monoclinic NaIn<sub>2</sub>Br<sub>3</sub> in C2/m (ordered C2 structure with 50% unlike-atom pairs) was studied in DFT (PBEsol) (remark: doubtful: it relaxed to a cell whose proportions differ from the given one's by over 8%), where its formation energy from the elements equals -1.0 eV atom⁻¹. trigonal Fe<sub>3</sub>Pt<sub>2</sub>Ni in P3m1 was studied in HSE06 hybrid DFT, where its formation energy from the elements equals -0.2 eV atom⁻¹. Within PET-OMat-S (machine-learned potential), hexagonal KCuH<sub>3</sub> in P6<sub>3</sub>/mmc is found to have a formation energy from the elements of 0.0 eV atom⁻¹. Within r2SCAN meta-GGA, cubic CrFe<sub>2</sub>Al in F-43m is found to have a formation energy from the elements of 0.0 eV atom⁻¹. orthorhombic Ag<sub>7</sub>Cu in Cmmm was studied in r2SCAN meta-GGA, where its formation energy from the elements equals 0.0 eV atom⁻¹. monoclinic Sn<sub>4</sub>PbHgSe<sub>6</sub> in C2/m was studied in r2SCAN meta-GGA, where its formation energy from the elements equals -0.4 eV atom⁻¹. Within optB86b-vdW, K2CN2 in C2/m is found to have a formation energy from the elements of -0.6 eV atom⁻¹. triclinic B<sub>5</sub>P<sub>2</sub>AsSb<sub>2</sub> in P1 (ordered P1 structure with 56% unlike-atom pairs) was studied in DFT (PBEsol), where its formation energy from the elements equals 0.0 eV atom⁻¹. trigonal Pt<sub>3</sub>Co<sub>4</sub>Ge<sub>4</sub> in P3m1 was studied in PET-OMat-S (machine-learned potential), where its formation energy from the elements equals -0.2 eV atom⁻¹. Within SevenNet-0+D3(BJ) (machine-learned potential), C6H8O4 in P-1 is found to have a formation energy from the elements of -0.5 eV atom⁻¹. Within HSE06 hybrid DFT, tetragonal LaSb<sub>2</sub> in P4/nmm (remark: doubtful: it includes the strain energy of another functional's geometry) is found to have a formation energy from the elements of -0.9 eV atom⁻¹. In experiments on LaSb2 (Cmce), the formation enthalpy is -276 kJ/mol, or -0.954 eV/atom (300 K, direct-reaction isoperibol calorimetry). Within r2SCAN meta-GGA, Pb3HgSe4 in P1 is found to have a formation energy from the elements of -0.5 eV atom⁻¹.